Simulation summary

When CaCr2As2O10 in No. 70 is calculated with PBE+U, the volume is 12.2 Å³ per atom.
When Tb2BiO2 in No. 139 (+1.5% biaxial strain in the (100) plane) is calculated with PET-OMat-S (machine-learned potential), the volume is 21.2 Å³ per atom.
Experimentally, Al2O3 (R-3c) has a volume of 8.50 Å³/atom (diffraction). We ran PET-OMAD-S (machine-learned potential) on Al2O3 in No. 15 and found that its volume is 11.7 Å³ per atom.
We ran GGA-PBEsol on Co2Ti2NiCuAl6 in No. 25 and found that its volume is 13.3 Å³ per atom.
When Ga2BAl3N6 in P31m (-2% biaxial strain in the (0001) plane) is calculated with PET-OMAD-S (machine-learned potential), the volume is 9.6 Å³ per atom.
When In3NP2 in No. 6 (-1.6% biaxial strain in the (001) plane) is calculated with r²SCAN, the volume is 21.4 Å³ per atom.
When FeNiB2 in No. 38 (-2.4% biaxial strain in the (001) plane) is calculated with GGA-PBE, the volume is 7.8 Å³ per atom.
Experimentally, unstrained CuAlO2 (P63/mmc) has a volume of 9.99 Å³/atom (diffraction). We ran rigid-ion Morse (force field) on 2H-CuAlO2 in P63/mmc (-1% biaxial strain in the (0001) plane) and found that its volume is 9.7 Å³ per atom.
When ordered Zn0.5Hg0.5S0.5Te0.5 in No. 160 is calculated with GGA-PBE, the volume is 28.1 Å³ per atom.
We ran WC on Li2SeO in No. 186 and found that its volume is 13.5 Å³ per atom.
When Mg3CdS4 in P-43m is calculated with SevenNet-l3i5 (machine-learned potential), the volume is 23.8 Å³ per atom.
When CsF (Fm-3m) is measured, the volume is 27.11 Å³/atom (diffraction). When rock-salt CsF is calculated with GGA-PBEsol, the volume is 26.3 Å³ per atom.
When unstrained SiO2 (P3121) is measured, the volume is 12.58 Å³/atom (diffraction). We ran non-SCC DFTB (tight binding) on alpha-quartz SiO2 in No. 154 (+0.75% uniaxial strain along [0001]) and found that its volume is 12.4 Å³ per atom.
We ran GGA-PBEsol on BaSnO2S in P4/mmm and found that its volume is 17.8 Å³ per atom.
We ran GGA-PBE on WC-type TaAs and found that its volume is 17.6 Å³ per atom.
We ran LDA on Ga3AlAs4 in Cm and found that its volume is 22.3 Å³ per atom.
When MnRuPt2Ni4 in Pmm2 is calculated with PET-OMat-S (machine-learned potential), the volume is 12.8 Å³ per atom.
We ran SevenNet-0 (machine-learned potential) on Li2HfWO6 in No. 146 (-3% uniaxial strain along [0001]) and found that its volume is 11.0 Å³ per atom.
When MgZnSc4Se8 in F-43m (-2% biaxial strain in the (001) plane) is calculated with GGA-PBEsol, the volume is 23.4 Å³ per atom.
We ran SevenNet-l3i5 (machine-learned potential) on Li2TaVO6 in No. 83 and found that its volume is 10.8 Å³ per atom.
In the lab, Si (Fd-3m) shows a volume of 20.02 Å³/atom (300 K, diffraction). When c-Si is calculated with PBEsol+SOC, the volume is 20.1 Å³ per atom.
Experimentally, CrSi2 (P6422) has a volume of 12.02 Å³/atom (diffraction). We ran GGA-PBEsol on CrSi2 in No. 139 and found that its volume is 11.6 Å³ per atom.
As measured, unstrained LiNbO3 (R3c) has a volume of 10.62 Å³/atom (300 K, diffraction). When ferroelectric LiNbO3 (-3% uniaxial strain along [11-20]) is calculated with PET-MAD-S 1.6+D3(BJ) (machine-learned potential), the volume is 10.2 Å³ per atom.
In the lab, unstrained GaN (P63mc) shows a volume of 11.52 Å³/atom (diffraction). When wurtzite GaN (+2% uniaxial strain along [0001]) is calculated with GGA-PBEsol, the volume is 11.5 Å³ per atom.
When ordered CuIn0.75Al0.25O2 in No. 10 is calculated with MACE-MPA-0 (machine-learned potential), the volume is 13.3 Å³ per atom.
When KLaHf2O6 in No. 123 is calculated with GGA-PBEsol, the volume is 13.6 Å³ per atom.
When CaMgAsI in No. 25 (+2% biaxial strain in the (001) plane) is calculated with PET-OMat-S+D3(BJ) (machine-learned potential), the volume is 35.9 Å³ per atom.
When ordered Au3Ga0.5Al0.5F6 in No. 166 is calculated with SevenNet-l3i5 (machine-learned potential) (remark: doubtful: it relaxed to a cell whose proportions differ from the given one's by over 8%), the volume is 15.8 Å³ per atom.
We ran GFN1-xTB (tight binding) on Sn3Ge3Si2 in P3m1 (+0.5% biaxial strain in the (11-20) plane) and found that its volume is 26.7 Å³ per atom.
We ran MACE-MPA-0 (machine-learned potential) on AlInO3 in No. 194 and found that its volume is 11.2 Å³ per atom.
We ran GGA-PBEsol on SiZr3O8 in No. 166 and found that its volume is 10.1 Å³ per atom.
When NaLiAsPN4 in No. 82 (-1.5% uniaxial strain along [001]) is calculated with GGA-PBEsol, the volume is 10.9 Å³ per atom.